DFT results

According to G0W0 with spin-orbit coupling, As1 Cd1 P1 Sn1 (I2<sub>1</sub>2<sub>1</sub>2<sub>1</sub>, #24) has a computed energy band gap of 0.63 eV. According to QSGW, Bi2 Ca2 Se5 (P-3m1, #164) has a computed energy band gap of 1.74 eV. At the HSE06 hybrid DFT level, Be3 Te4 Zn1 (P-43m, #215) shows a computed energy band gap of 2.71 eV. At the DD-r2SCANH with spin-orbit coupling level, Sb1 Si1 Te3 (R-3, #148) shows a computed energy band gap of 0.67 eV. As measured, Sb1 Si1 Te3 (R-3) has a band gap of 0.6 eV (powder, optical absorption edge). At the r2SCAN meta-GGA level, Ge2 In1 O7 Tb1 (C2/c, #15) (remark: 4f levels left out) shows a computed energy band gap of 3.57 eV. At the HSE06 hybrid DFT level, Mn1 O4 V1 (Imma, #74) shows a computed energy band gap of 2.55 eV. At the r2SCAN meta-GGA level, Hf7 O56 P16 Rh1 (P1, #1) shows a computed energy band gap of 0.42 eV. According to an optimally tuned hybrid with spin-orbit coupling, O12 Rb2 Ti1 W3 (R-3m, #166) has a computed energy band gap of 3.98 eV. According to r2SCAN+U, Ca2 Ni1 O6 Te1 (P2<sub>1</sub>/c, #14) has a computed energy band gap of 3.28 eV. At the DD-r2SCANH with spin-orbit coupling level, F6 O2 P1 Sb1 (P-1, #2) shows a computed energy band gap of 10.59 eV. According to HSE06 hybrid DFT, Ag1 La3 S7 Sn1 (P6<sub>3</sub>, #173) has a computed energy band gap of 2.95 eV. At the r2SCAN+rVV10 level, As7 Ge4 In1 Rb2 (Cm, #8) shows a computed energy band gap of 0.00 eV.